DFT results

formula, space group, case, experiment, method, result
Ag-In compound AgIn, C2/m, +3% biaxial strain in the (001) plane, -, DFT (LDA), lowest zone-centre optic mode frequency (negative when imaginary) 74.13 1/cm
Mg-Au-Ga compound MgAuGa, P-62m, -1% biaxial strain in the (11-20) plane, "unstrained MgAuGa (P-62m): volume = 17.62 Å³/atom (296 K, diffraction)", DFT-PBEsol, V/N 17 Å³ per atom
tungsten molybdenum oxide WMoO6, Pm, +1.5% biaxial strain in the (001) plane, -, rVV10, strain energy E_s 4.663 meV atom⁻¹; mean biaxial stress (tension positive) 3.740 GPa
magnesium manganese tin oxide MgMnSnO4, Imma, -, -, PBE+U, ΔE_f -2.4 eV atom⁻¹
yttrium iron oxide YFe2O4, C2, -, -, PBE+U, V/N 13 Å³ per atom
θ-CuGa2, P4/mmm, -, -, DFT (LDA), DOS within ~0.2 eV of E_F 0.241 states/eV per atom; mean Fermi speed 11.50 10⁵ m/s
TiPtSi, Pnma, +2.4% biaxial strain in the (100) plane, -, DFT-r2SCAN, longest Ti bond length in the first coordination shell 3.306 Å; relative change in the (100) interplanar spacing -2.065 %
potassium scandium titanium oxide KScTi2O6, Amm2, at 10 GPa, -, PET-MAD-S 1.6 (machine-learned potential), V/N 11 Å³ per atom